crystal & space group & system & functional & remark & result & expt. \\
\hline
NiIr2Cu & P4mm & - & r²SCAN & metallic, and in good metals electrons carry most of the heat & bulk over shear modulus 1.96; longitudinal sound speed 5.02 km/s; transverse sound speed 2.77 km/s; mean sound speed 3.08 km/s; Debye temperature 393 K; minimum lattice thermal conductivity 1.1 W/(m K) & - \\
Ba$_{2}$AmOsO$_{6}$ & Fm$\bar{3}$m, no. 225 & - & r²SCAN & - & electrons per atom (filled shells, Os 5d) 5.3; band centre from the Fermi level (filled shells, Os 5d) -4.70 eV; electrons per atom (filled shells, O 2p) 4.9; band centre from the Fermi level (filled shells, O 2p) -4.24 eV & - \\
Na$_{5}$CoO$_{4}$ & Pbca, no. 61 & - & HSE06 & - & sizes of the largest moments within atomic spheres (Co) 2.84 μB; sizes of the largest moments within atomic spheres (O) 0.21 μB & - \\
MoCoGa & F$\bar{4}$3m, no. 216 & - & r²SCAN & - & volume 14.5 Å³ per atom & - \\
NaCd(CO$_{3}$)$_{2}$ & C2/c, no. 15 & - & HSE06 & - & sizes of the largest moments within atomic spheres (O) 0.13 μB & - \\
Cu$_{2}$NiF$_{5}$ & Cmcm, no. 63 & - & r²SCAN+U & - & site moments (Cu) 0.42 μB; site moments (Ni) 1.73 μB & - \\
Sc$_{3}$Rh$_{5}$B$_{2}$ & P4/mbm, no. 127 & - & r²SCAN & - & resistivity times mean free path along worst axis 27.9 ×10⁻¹⁶ Ω m² & - \\
TlPaWO6 & Imma & - & r²SCAN & - & field gradient Vzz (Tl) -16.4 ×10²¹ V/m²; field gradient's asymmetry (Tl) 0.19; field gradient Vzz (Pa) -24.5 ×10²¹ V/m²; field gradient's asymmetry (Pa) 0.01; field gradient Vzz (W) 7.41 ×10²¹ V/m²; field gradient's asymmetry (W) 0.41 & - \\
ScAg3Au & Cm & - & r²SCAN & metallic, and in good metals electrons carry most of the heat & bulk over shear modulus 2.68; longitudinal sound speed 3.98 km/s; transverse sound speed 1.99 km/s; mean sound speed 2.23 km/s; Debye temperature 255 K; minimum lattice thermal conductivity 0.65 W/(m K) & - \\
IrSi$_{4}$P$_{4}$ & P1, no. 1 & - & r²SCAN & - & resistivity times mean free path along worst axis 36.4 ×10⁻¹⁶ Ω m² & - \\
Sc$_{4}$SnBiN$_{2}$ & P$\bar{6}$m2, no. 187 & - & r²SCAN & - & reflectance (450 nm) 47 %; reflectance (550 nm) 54 %; reflectance (633 nm) 55 %; reflectance (650 nm) 55 % & - \\
TiV5Cr6 & Immm & - & r²SCAN & - & states at the Fermi level per eV per atom of its element (Ti 3d) 0.51; states at the Fermi level per eV per atom of its element (V 3d) 1.05; states at the Fermi level per eV per atom of its element (Cr 3d) 0.68 & - \\
Sr2ZnSnO5 & Cmc21 & 119Sn Mössbauer spectrum & r²SCAN & - & isomer shift against CaSnO3 or SnO2 (Sn) 0.36 mm/s; quadrupole splitting (Sn) -0.95 mm/s; field gradient Vzz (Sn) 10.3 ×10²¹ V/m²; field gradient's asymmetry (Sn) 0.84 & - \\
MgPdPtIn & F$\bar{4}$3m, no. 216 & - & r²SCAN & - & reflectance (450 nm) 34 %; reflectance (550 nm) 56 %; reflectance (633 nm) 72 %; reflectance (650 nm) 74 % & - \\
Pr2NiGa12 & P4/nbm & - & r²SCAN & - & elastic constant (C11) 135 GPa; elastic constant (C12) 40.8 GPa; elastic constant (C13) 48.4 GPa; elastic constant (C33) 174 GPa; elastic constant (C44) 58.7 GPa; elastic constant (C66) 46.3 GPa & - \\
BaGdZn$_{3}$GaO$_{7}$ & P6$_{3}$mc, no. 186 & - & r²SCAN & - & gap slope with pressure 17.9 meV/GPa; calculated gap slope with log volume -2.26 eV; calculated least direct gap slope with log volume -2.26 eV; log moment slope with log volume 0.02; hydrostatic bulk modulus 126 GPa & - \\
Mg$_{3}$Rh$_{2}$Zn$_{4}$ & C2/m, no. 12 & - & r²SCAN & - & permittivity at 633 nm (ε1) -0.45; permittivity at 633 nm (ε2) 17 & - \\
Mg$_{2}$Zr$_{7}$ & P$\bar{3}$1m, no. 162 & - & r²SCAN & - & electrons per atom (filled shells, Zr 4d) 3.2; band centre from the Fermi level (filled shells, Zr 4d) -1.34 eV & - \\
Pd$_{8}$Se & I4/mmm, no. 139 & - & r²SCAN & - & shear modulus 22.2 GPa; Young's modulus 63.7 GPa; Poisson ratio 0.44; density 11.3 g/cm³; hydrostatic bulk modulus 171 GPa; universal anisotropy index 8.7 & - \\
C$_{5}$H$_{4}$N$_{4}$O & P2$_{1}$/c, no. 14 & - & r²SCAN+rVV10 shifted to the HSE06 gap & - & refractive index at long wavelengths 1.87; electronic permittivity 3.48; refractive index at 589 nm 1.93; birefringence at long wavelengths 0.473; birefringence at 589 nm 0.541; Abbe number 18 & - \\
post-perovskite NaZnF$_{3}$ & - & - & r²SCAN & - & electron mass (along a) 0.49 m_e; electron mass (along c) 0.52 m_e; electron mass (along b) 0.56 m_e & - \\
PdSeO$_{3}$ & C2/m, no. 12 & - & r²SCAN+rVV10 & - & elastic constant (C46) -5.4 GPa & - \\
Y4NiSn8 & Pmm2 & - & r²SCAN & - & colour CIELAB (L*) 78; colour CIELAB (a*) 1; colour CIELAB (b*) 2; colour CIELAB (C*) 2 & - \\
BaRhSb & P2$_{1}$3, no. 198 & - & r²SCAN+rVV10 & - & interband ε2 (0.5 eV) 26; interband ε2 (0.75 eV) 30; interband ε2 (1 eV) 25; interband ε2 (1.25 eV) 21; interband ε2 (1.5 eV) 14; interband ε2 (2 eV) 18 & - \\
VTe$_{3}$ & P2$_{1}$/m, no. 11 & - & r²SCAN+rVV10 & metallic, and in good metals electrons carry most of the heat & bulk over shear modulus 1.73; longitudinal sound speed 2.42 km/s; transverse sound speed 1.38 km/s; mean sound speed 1.54 km/s; Debye temperature 151 K; minimum lattice thermal conductivity 0.31 W/(m K) & - \\
CsCuCdF$_{6}$ & Imma, no. 74 & - & r²SCAN shifted to the HSE06 gap & - & onset of direct absorption at 1 per μm 3.36 eV; calculated onset above band gap 0.26 eV; onset of direct absorption at 10 per μm 3.68 eV; direct absorption at 589 nm 0.00 per μm; efficiency of an ideal solar cell 0.5 μm thick by direct absorption 2.0 % & - \\
rock-salt YN & Fm-3m & - & r²SCAN & - & electron density of states mass 0.65 m_e; effective density of conduction states at 300 K 1.3e+19 per cm³; hole mass 0.51 m_e; hole density of states mass 1.3 m_e; effective density of valence states at 300 K 3.7e+19 per cm³; distance to the next valence band 0.00 eV & - \\
Ti$_{4}$V$_{3}$Mn$_{5}$ & Amm2, no. 38 & - & r²SCAN & - & resistivity times mean free path along worst axis 28.9 ×10⁻¹⁶ Ω m²; spin polarisation of current -27 % & - \\
Cs$_{2}$YNpS$_{4}$ & P2/m, no. 10 & - & r²SCAN+rVV10 & - & sizes of spin moments (with spin-orbit coupling, Np) 3.47 μB & - \\
CsBe2(BO3)F2 & R32 & - & GW (G0W0 from r²SCAN) & - & calculated band gap 9.64 eV & optical gap 8.23 eV (UV absorption edge) \\
GdRu2P2 & I4/mmm & - & r²SCAN & - & reflectance (450 nm) 43 %; reflectance (550 nm) 46 %; reflectance (633 nm) 48 %; reflectance (650 nm) 48 % & - \\
SrCa$_{5}$Ag$_{6}$ & P2/m, no. 10 & - & r²SCAN & - & states at the Fermi level per eV per atom of its element (Sr 4d) 1.23; states at the Fermi level per eV per atom of its element (Ca 3d) 0.86; states at the Fermi level per eV per atom of its element (Ag 4d) 0.033 & - \\